| crystal | space group | experimental value | method | remark | result |
|---|---|---|---|---|---|
| BaAl4Se7 | Pc | - | r²SCAN + SOC | - | valence spin splitting 0.00 meV; valence spin splitting coefficient α 0.09 eV Å; conduction spin splitting 0.00 meV |
| TlSrTbBr6 | P-31c | - | r²SCAN+rVV10 shifted to the HSE06 gap | 4f levels left out | onset of direct absorption at 1 per μm 4.82 eV; calculated onset above band gap 0.27 eV; onset of direct absorption at 10 per μm 5.03 eV; direct absorption at 589 nm 0.00 per μm; efficiency of an ideal solar cell 0.5 μm thick by direct absorption 0.0 % |
| tetragonal Zn4Au3Mn | I4/mmm, No. 139 | - | r²SCAN | - | plasma frequency 7.18 eV; rms Fermi velocity 11.8 ×10⁵ m/s; resistivity times mean free path 11.8 ×10⁻¹⁶ Ω m²; lowest plasma frequency 6.44 eV; highest plasma frequency 7.52 eV; resistivity times mean free path along best axis 10.6 ×10⁻¹⁶ Ω m² |
| tetragonal lanthanum manganese oxide (LaMnO3) | P4/mbm, No. 127 | LaMnO3 (Pnma): volume 12.24 Å³/atom (diffraction) | r²SCAN+U | - | volume 12.0 Å³ per atom |